Computed values

With GGA-PBEsol, we obtain for PtRu2 (#12) a minimum atomic pair distance r_min of 2.570 Å.
With MACE-MPA-0+D3(BJ) (machine-learned potential), we obtain for ZnMgSSe (#156) a V/N of 22.6 Å³ per atom.
With GGA-PBE, we obtain for a (110) thin film of CuY (approximately 7 Å thick, with Gd on the outermost Y sites) a mean nearest-neighbor separation of 2.933 Å, a vertical distance between the top and bottom atoms of 5.011 Å and a separation between a replacement atom and the closest atom in the rest of the thin film of 3.021 Å.
In the lab, FeV (Pm-3m) shows a volume of 12.32 Å³/atom (diffraction). With GGA-PBEsol, we obtain for FeV (#166) a V/N of 11.4 Å³ per atom.
Calculations on Sb_P[0] in Mg4Na4Sb3P (#8) (supercell size: 48 atoms, reference: pure elements) with GGA-PBEsol yield a formation enthalpy of 0.05 eV.
With GGA-PBE, we obtain for Ba_i[0] in In4SrBaAs4 (#164) (supercell size: 30 atoms, reference: pure elements) (remark: doubtful) a formation enthalpy of 0.32 eV.
When undoped GaP (F-43m) is measured, the band gap is 2.27 eV. With PBE+D3(BJ), we obtain for a neutral P-on-Ga antisite in zinc-blende GaP (F-43m) (32-atom cell) a theoretical widest DOS gap near the Fermi level EF of 0.525 eV and a theoretical electronic gap between occupied and empty levels of 0.331 eV.
With GGA-PBEsol, we obtain for Al_Ni in Ni4ZrAs2 (#136) (12.5% Al doping) a density of states N(E) averaged over approximately EF ± 0.4 eV of 0.567 states/eV per atom.
With GGA-PBEsol, we obtain for MgZn7O8 (Amm2) a cell parameter a of 3.224 Å, a b of 12.87 Å and a lattice constant c of 9.081 Å.
Calculations on Ga2Ge2O7 (#15) with GGA-PBE yield a minimum atomic pair distance r_min of 1.733 Å.
Calculations on V_Si[0] (next to 4 Ge) in ordered Si0.5Ge0.375Sn0.125 (#156) (calculated in a cell of 32 atoms) with GGA-PBE yield an average nearest-neighbor outward relaxation at the defect site of -0.151 Å and a maximum host-atom displacement of 0.312 Å.
In experiments on bulk Ag2Te (P21/c), the band gap is 0.06 eV (bulk). With HSE, we obtain for the (001) surface of β-Ag2Te (#14) (slab thickness = 3.8 Å) a theoretical bandgap of 0.48 eV.
As measured, InBO3 (R-3c) has a band gap of 5.3 eV (calcite type, powder). Calculations on calcite-type InBO3 (R-3c) with GW (G0W0@PBE) yield a theoretical bandgap of 4.94 eV.
In the lab, TiZrBa2O6 (alloy, Pm-3m) shows a band gap of 3.3 eV (diffuse reflectance). With GGA-PBEsol, we obtain for TiZrBa2O6 (#225) a theoretical bandgap of 2.36 eV.
Calculations on ordered Sn0.75Si0.25 (#115) with GGA-PBE yield a B0 of 44 GPa.
With PET-MAD-S 1.6 (machine-learned potential), we obtain for the (11-20) surface of Tl3Br2I (#187) (slab thickness = 9.1 Å) a γ_surf of 0.14 J/m².
With PBE+D3(BJ), we obtain for ordered In0.5Ga0.5S (#160) a formation energy per atom of -0.64 eV per atom.
Calculations on Al2VSc (#47) with RPBE yield a density of states N(E) averaged over approximately EF ± 0.2 eV of 0.819 states/eV per atom and a Fermi-surface average of vF of 2.766 10⁵ m/s.
With GGA-PBEsol, we obtain for the (110) surface of Sc2InN3 (I4/mmm) (9.1 Å film) a γ_surf of 1.13 J/m².
Calculations on a two-dimensional structure of MoSTe with r²SCAN (remark: doubtful) yield an ionization potential (IP) of 6.01 eV.
With GGA-PBE, we obtain for Sb substituting for Si (site 6 of 9) in GeSi3 (Cm) (1 in 18) (remark: doubtful: it includes the strain energy of another functional's geometry) a substitution energy of 1.02 eV.
Calculations on B_Si (site 2 of 2) in SnGeSi2O8 (#1) (substitution level 1/4) with mBJ yield a total spin moment ms of the cell of 1 μB and a maximum local spin moment of 0.761 μB.
Calculations on Ga_Zn in ZnSiN2 (#156) (substitution level 1/9) with GGA-PBE (remark: doubtful: the moment doesn't fit the electron count, so bands are partly filled on this k-mesh) yield a total spin moment ms of the cell of 0.531 μB and a maximum local spin moment of 0.016 μB.
Calculations on V_Sn[0] in a sheet of ordered Sn0.5Ge0.5Se2 (supercell size: 36 atoms, reference: pure elements) with PET-MAD-S 1.6 (machine-learned potential) yield a formation enthalpy of 4.27 eV.
With GGA-PBE, we obtain for PtRuRe2Si2 (#31) a density of states N(E) averaged over approximately EF ± 0.4 eV of 0.538 states/eV per atom.
Calculations on N_i[0] in face-centered cubic Ru (calculated in a cell of 27 atoms) with revTPSS yield a density of states N(E) averaged over approximately EF ± 0.4 eV of 1.004 states/eV per atom.
With GGA-PBEsol, we obtain for O_N in TaTiCN (#160) (substitution level 1/7) a density of states N(E) averaged over approximately EF ± 0.4 eV of 0.338 states/eV per atom.
With r²SCAN, we obtain for the (110) surface of chalcopyrite SnMgAs2 (slab thickness = 6.5 Å) an ionization potential (IP) of 5.33 eV.
With PET-OMat-S (machine-learned potential), we obtain for the (010) surface of ordered NiGe0.5Si0.5 (#11) (slab thickness = 3.4 Å) a γ_surf of 1.29 J/m².
Calculations on ordered Al0.25In0.75P (#215) with r²SCAN yield a cell parameter a of 5.791 Å.
Calculations on Sn3KP3 (#62) with GGA-PBEsol (remark: doubtful: it includes the strain energy of another functional's geometry) yield a formation energy per atom of -0.20 eV per atom.
Calculations on the (11-20) surface of B3AlN4 (P3m1) (5.4 Å film) with HSE06@PBE yield a theoretical Eg (direct) of 3.892 eV.